DFT results

At the revM06 level, NaLa2TaO6 [P21/c] shows a calculated direct gap E_g,dir of 7.947 eV.
According to PBEsol+DMFT, Co5Al [P-62m] (at a pressure of 4 GPa) has a maximum long-time d-shell magnetic moment in the paramagnetic phase of 0.575 μB, a largest instantaneous d-shell moment m_inst of 1.520 μB and a m*/m_band of 1.885.
At the r2SCAN meta-GGA level, diniobium carbide [P-3m1] (under biaxial strain of +2% in the (11-20) plane) shows an average volume per atom of 15 Å3/atom.
At the SG4 level, In2Se3 [R-3m] (at 2 GPa) shows an average volume per atom of 23 Å3/atom. As measured, In2Se3 (R-3m) at ambient pressure has a volume of 27.85 Å³/atom (diffraction).
According to EAM (force field), Ti4FeAu3 [P4/mmm] (-1.5% biaxial strain in the (110) plane) has an average volume per atom of 17 Å3/atom.
At the DFT (PBEsol) level, Mn7Ni [Pmmm] (under biaxial strain of +4.5% in the (001) plane) (remark: doubtful) shows a net magnetic moment μ of 0.2 μB/atom.
At the DFT (PBEsol) level, IrInS4 [P2/m] shows a Hill-averaged shear modulus G_H of 37.86 GPa, a modulus of elasticity (Hill average) of 96.78 GPa, a polycrystalline Poisson's ratio ν (Hill average) of 0.278, a longitudinal sound velocity v_l (polycrystalline) of 4.386 km s⁻¹ and a transverse sound velocity v_t of the polycrystalline aggregate of 2.431 km s⁻¹.
At the DFT (PBEsol) level, Zr3O5 [C2/c] shows an average volume per atom of 13 Å3/atom.
At the SevenNet-0 (machine-learned potential) level, EuGaPb [P63/mmc] shows an incompressibility of 39 GPa.
According to SevenNet-0 (machine-learned potential), Sc3Co4Cu [R-3m] has an average volume per atom of 14 Å3/atom.
According to rMS-RPBEl, Ti7AlN2 [Fm-3m] has an average volume per atom of 14 Å3/atom.
At the DFT (PBEsol) level, MgMnCo2 [R-3m] (remark: doubtful) shows an incompressibility of 151 GPa.
According to PET-MAD-S 1.6+D3(BJ) (machine-learned potential), Sr6Ca6SnSi5 [P-6] (under biaxial strain of +1.5% in the (0001) plane) has an average volume per atom of 31 Å3/atom.
According to DFT (PBEsol), C14 TiCr2 [P63/mmc] (at 6 GPa) has an average volume per atom of 13 Å3/atom. When TiCr2 (P63/mmc) at ambient pressure is measured, the volume is 14.05 Å³/atom (diffraction).
According to HSE06 hybrid DFT, Pb3HgS2Se2 [R3m] (remark: doubtful: it includes the strain energy of another functional's geometry) has a ΔH_f of -0.4 eV/atom.
According to DFT (PBEsol), Ti2TaNbNi2Ga10 [I4/mmm] has a mass density of 8.207 g/cc, an average nearest-neighbor distance ⟨d_NN⟩ of 2.513 Å, a length of lattice vector a of 5.298 Å, a lattice constant c of 17.07 Å and a ⟨d_NN⟩ (Ga site, 12-fold coordination) of 2.791 Å.
At the DFT-LDA level, Co2WGe2 [I4/mmm] shows a ΔH_f of 0.2 eV/atom.
According to DFT-LDA, HfSi5C3Ge3 [P3m1] (remark: doubtful) has an electronic density of states near the Fermi level (within about 0.4 eV) of 0.308 states/eV per atom.
According to HSE06 hybrid DFT, PbHg4S3Se2 [Imm2] has an effective mass of electrons of 0.15 mₑ.
At the DFT-LDA level, CaPd4O8 [R-3m] shows a calculated bandgap energy of 0.0 eV.
According to r2SCAN+rVV10, CF2OS [P21/c] (under biaxial strain of -1.5% in the (010) plane) has an average volume per atom of 14 Å3/atom.
According to DFT (PBEsol), VCrPt6 [P4/mmm] (under biaxial strain of -1.5% in the (001) plane) has an average volume per atom of 14 Å3/atom.
According to SCAN, Ta2MoO8 [Cmm2] (+6.75% [010]/[001] shear strain) (remark: doubtful: the cells may differ in a second way, such as a distortion that only some of them made, so their differences needn't come from the stated change) has an effective mass of electrons of 1.80 mₑ.
According to r2SCAN meta-GGA, indium(I) selenide [C2/m] (at a pressure of 4 GPa) has a mass density of 6.849 g/cc, an average nearest-neighbor distance ⟨d_NN⟩ of 2.775 Å and a shortest interatomic distance involving In of 2.729 Å. When In2Se (phase not stated) at ambient pressure is measured, the density is 6.17 g/cm³.